SevenNet-l3i5 (machine-learned potential) run on Nb2V3Pt intermetallic in Cmmm finished: volume = 15.5 Å³/atom
N12-SX run on ordered AuAlS1.5Te0.5 in C2 finished: calculated band gap = 2.37 eV
HSE06+D3(BJ) run on CTe2 in Cmce, 6 GPa finished: lowest optical phonon at the zone centre (negative if imaginary) = -209.7 cm⁻¹
PET-OMAD-S+D3(BJ) (machine-learned potential) run on ScSiS3 in P-31m finished: bulk modulus = 39 GPa
DFT-r2SCAN run on Ac2HfN2S2 in I4/mmm, -1.5% uniaxial strain along [001] finished: volume = 19.9 Å³/atom
DFT-PBEsol run on Hf2Mn2Zn intermetallic in Immm finished: calculated band gap = 0.00 eV
PET-OMat-S (machine-learned potential) run on Mn2FeNi9 intermetallic in P-3m1 (remark: without LO-TO splitting) finished: highest zone-center phonon = 290 cm-1
MACE-MPA-0 (machine-learned potential) run on In7Te10 in R32, +1.5% biaxial strain in the (0001) plane finished: volume = 40.5 Å³/atom [experimental value: unstrained In7Te10 (R32): volume 35.52 Å³/atom (diffraction)]